Formula, Symmetry, Case, experiment, Method, Remark, Result
ZrS3, P21/m, -, "optical gap = 2.17 eV (monoclinic, single crystal, optical transmission)", HSE, -, theoretical largest gap near EF 1.980 eV; theoretical highest occupied to lowest unoccupied eigenvalue gap 1.980 eV
LaScRhSi2, I-4m2, -, -, LDA, -, density of states N(E) averaged over approximately EF ± 0.2 eV 0.502 states/eV per atom
GaAl6N7, Imm2, "carbon on the nitrogen site (CN) (site 1 of 4), 14.3% C", -, DD-RSH-CAM, "doubtful: the moment doesn't fit the electron count, so bands are partly filled on this k-mesh", theoretical largest gap near EF 0.608 eV; theoretical highest occupied to lowest unoccupied eigenvalue gap 0.000 eV; cell spin magnetic moment 0.600 μ_B; maximum spin magnetic moment on a single atom 0.247 μ_B
Y2PtPd5, Pbam, "neutral Kr interstitial, 32-atom cell", -, r²SCAN, -, density of states N(E) averaged over approximately EF ± 0.4 eV 0.359 states/eV per atom
BaMg2Sn2, P4/nmm, "(100) facet, 9.7 Å film", -, r²SCAN, -, work function Φ 3.51 eV
Pt3In8Ga, Pm-3m, "neutral gallium antisite on the platinum site (GaPt), 24-atom cell", -, HSE, -, density of states N(E) averaged over approximately EF ± 0.4 eV 0.266 states/eV per atom
Ge5Te6, C2/m, "antimony on the germanium site (SbGe) (site 2 of 3), 1 in 15", -, HSE, -, density of states N(E) averaged over approximately EF ± 0.4 eV 0.389 states/eV per atom
Y5Ge6, Cmmm, -, -, r²SCAN, -, unit cell dimension a 3.979 angstrom; b 29.06 angstrom; unit-cell parameter c 4.252 angstrom
Hf3TiV2Si4Ge2, Pmm2, -, -, GGA-PBEsol, -, density of states N(E) averaged over approximately EF ± 0.4 eV 0.731 states/eV per atom; maximum zone-centre vibrational frequency of the computational cell 368.4 1/cm
InGa5BAs7, R3m, "tin on the indium site (SnIn), 1 in 4", -, LDA, doubtful: it includes the strain energy of another functional's geometry, substitutional energy 0.49 eV
YVO4, I41/amd, -, volume = 13.28 Å³/atom (diffraction), MS2, -, cell volume per atom 13.4 Å^3/atom
InSnSb, P3m1, "(11-20) facet, 6.4 Å film", -, HSE, -, theoretical bandgap 0.00 eV
Mg2VO4, Fd-3m, "iron on the vanadium site (Fe_V), 1 in 4", -, r²SCAN+SOC, -, density of states N(E) averaged over approximately EF ± 0.4 eV 0.255 states/eV per atom; cell spin magnetic moment 6.998 μ_B; maximum spin magnetic moment on a single atom 4.043 μ_B; magnitude of the largest atomic orbital magnetic moment 0.016 μ_B
Au2Cu2Sn3Bi, P3m1, "(11-20) surface, 6.4 Å film", -, HSE, doubtful, density of states N(E) averaged over approximately EF ± 0.2 eV 0.354 states/eV per atom
CaIr2SiGe, P4/nmm, "(100) facet, 8.3 Å film", -, r²SCAN, -, work function Φ 4.15 eV
full-Heusler ZrNi2Ga, -, "(110) facet, 8.5 Å film", -, rev-vdW-DF2, -, density of states N(E) averaged over approximately EF ± 0.2 eV 0.625 states/eV per atom